## tetragonal CoPt₂ (I4₁/amd)
PBEsol results
lattice parameter along the a axis: 3.794 Å
cell parameter along the c axis: 22.86 Å
mass density: 18.13 g cm⁻³
avg. NN distance r_NN: 2.627 Å
minimum atomic pair distance r_min: 2.591 Å

## cubic K₂YO₆I (Fm-3m)
HSE06 results
formation enthalpy: -1.7 eV per atom

## Tl2CdGeS4 (I-42m), (100) surface, 7.7 Å film
PET-MAD-S 1.6 (machine-learned potential) results
γ_surf: 0.2 J/m²

## monoclinic Pb₂Sn₆Se₅S₃ (Cm)
r2SCAN+rVV10 results
formation enthalpy: -0.5 eV per atom

## Ni2Pt2Al3Si5 (Fmm2)
LDA results
remark: doubtful: it includes the strain energy of another functional's geometry
NiPtAl₄–NiPtSi₄ mixing energy (P4/mmm endmembers as reference): -102.0 meV/atom

## orthorhombic CuGeO₃, Br replacing O (Br_O) (3-fold site), 1 in every 18 substituted
r2SCAN+D3(BJ) results
remark: not the ground state
lattice parameter along the a axis: 8.708 Å
cell length b: 2.945 Å
cell parameter along the c axis: 4.928 Å
average distance from the dopant site to its 3 nearest neighbors: 2.547 Å
ΔV/V (per-atom volumes): 7.530 %

## monoclinic TaMoS₂Te₂ (Pm)
r2SCAN+rVV10 results
volume per atom: 23 Å³ per atom

## CsCuF3 (P4/mbm), (101) surface, 11.7 Å film
vdW-DF-cx results
net magnetic moment μ: 0.0 μB/atom

## rhombohedral Ag₃VS₃Se (R3m), Cd replacing Ag (Cd_Ag), 1 in every 12 substituted
GAM results
remark: doubtful: it includes the strain energy of another functional's geometry
energy of substitution: -0.5 eV

## orthorhombic RuSbP (Pmn2₁), (110) surface plane, 10.6 Å thick film
SevenNet-0 (machine-learned potential) results
γ_surf: 0.5 J/m²

## tetragonal ScGeSe (P4/nmm)
LDA results
stiffness matrix element C33: 149.3 GPa
stiffness matrix element C44: 42.84 GPa
polycrystalline Poisson's ratio ν (Hill average): 0.234

## orthorhombic Cu₂ZnGeSe₄ (Fmm2)
PET-OMat-S (machine-learned potential) results
volume per atom: 23 Å³ per atom
lab value: Cu2ZnGeSe4 (I-42m): volume 21.73 Å³/atom (diffraction)

## orthorhombic MgCdS₂ (Pmc2₁), (110) surface plane, 14.1 Å thick film
r²SCAN results
ionization potential (IP): 6.4 eV

## Al9NiPt5 (R3)
HSE06 results
N(E) within ~0.4 eV of E_F: 0.171 states/eV per atom
Al₃Ni₂–Al₃Pt₂ mixing energy (P-3m1 endmembers as reference): 8.915 meV/atom

## Nb2PtNi (P4/mmm), Al substituting for Ni, 1 in 8
optPBE-vdW results
remark: doubtful: it includes the strain energy of another functional's geometry
energy of substitution: -0.4 eV

## tetragonal Cd₅Se₄Te (I-4), (100) surface plane, 14.6 Å thick film
GAM results
ionization potential (IP): 5.3 eV